Calculated properties

We ran HSE06 on AlBN2 (space group P-4m2) (+1.2% shear strain between [100] and [001]) and found that its computed smallest direct gap is 4.397 eV.

We ran PBE0 on tetragonal Ba2 Ca1 O12 Sr1 Ti4 (space group I4/mmm) (+2% biaxial strain in the (110) plane, other dimensions held) and found that its computed smallest direct gap is 4.028 eV.

We ran r2SCAN+D3(BJ) on In2Ga2SSe3 (space group P3m1) and found that its computed smallest direct gap is 1.076 eV.

We ran PBE0@PBE on rhombohedral sodium tantalum niobium oxide (Na2TaNbO6) (space group R3) and found that its computed smallest direct gap is 5.246 eV.

In experiments on unstrained MgGeO3 (Pbca), the optical gap is 5.68 eV (polycrystal, 295 K, diffuse reflectance). We ran PBE on orthorhombic perovskite magnesium metagermanate (+1.5% uniaxial strain along [001]) and found that its computed smallest direct gap is 3.057 eV.

We ran HSE06 on K2RbBiCl6 (space group Fm-3m) (at 3 GPa) and found that its computed smallest direct gap is 4.887 eV.

When ZrTiO4 (alloy, Pbcn) at ambient pressure is measured, the band gap is 3.65 eV (diffuse reflectance at room temperature). We ran rSCAN on ZrTiO4 (space group P-4m2) (at 5 GPa) and found that its computed smallest direct gap is 2.814 eV.

We ran optB88-vdW on trigonal Ge1 Si5 (space group P3m1) (+0.75% biaxial strain in the (0001) plane) and found that its computed smallest direct gap is 1.327 eV.